{"compound": "NiHfSi3", "space_group": "P2/m", "method": "r²SCAN", "formation energy [eV atom⁻¹]": -0.5}
{"compound": "GaFe2Si", "space_group": "P4/mmm", "method": "PBEsol+SOC", "DOS within ~0.2 eV of EF [states/eV per atom]": 0.911, "maximum absolute m_orb over all atomic sites [μ_B]": 0.004}
{"compound": "Fe3Y", "space_group": "R-3m", "method": "SCAN", "net magnetization [μB/atom]": 1.7, "experimental value": "saturation moment per atom = 1.33 μB (2 K, SQUID magnetometry)"}
{"compound": "Li4SiGeS6", "space_group": "P1", "method": "AM05", "formation energy [eV atom⁻¹]": -1.0}
{"compound": "Li2Sr2STeF2", "space_group": "P4mm", "method": "HSE", "photon energy at which the absorption coefficient reaches 10 μm⁻¹ [eV]": 4.616, "spectral reflectance at 589 nm [%]": 12.62, "optical constant n at 589 nm": 2.102, "extinction coefficient at 589 nm": 0.000, "optical constant n at 193 nm": 2.219, "extinction coefficient at 193 nm": 1.498}
{"compound": "MnLa2CdO6", "space_group": "R3", "system": "R3 ordered phase, 57% dissimilar pairs", "method": "HSE", "net magnetization [μB/atom]": 0.3}
{"compound": "PbFBr", "space_group": "C2/m", "method": "optB88-vdW", "volume [Å^3/atom]": 28, "experimental value": "PbFBr (P4/nmm): volume = 22.10 Å³/atom (diffraction)"}
{"compound": "Zr5Ta", "space_group": "P-62m", "method": "r²SCAN", "formation energy [eV atom⁻¹]": 0.1}
{"compound": "Si3TeO8", "space_group": "C2", "method": "RS-DDH", "calculated direct gap Eg,dir [eV]": 7.018}
{"compound": "Sn4Ge10SiC", "space_group": "P1", "system": "biaxially strained by -0.75% in the (001) plane", "method": "PET-OMAD-S (machine-learned potential)", "volume [Å^3/atom]": 23}
{"compound": "FeTi7N2", "space_group": "Fm-3m", "method": "MACE-MPA-0 (machine-learned potential)", "remark": "not the ground state", "lowest zone-centre optic mode frequency (negative when imaginary) [cm-1]": -51.84}
{"compound": "ordered Mg0.8Zn0.2S", "space_group": "R3m", "system": "[11-20] axis strained by +1.5%, remaining dimensions unchanged", "method": "GGA-PBEsol", "electron effective mass m* [m_e]": 0.23}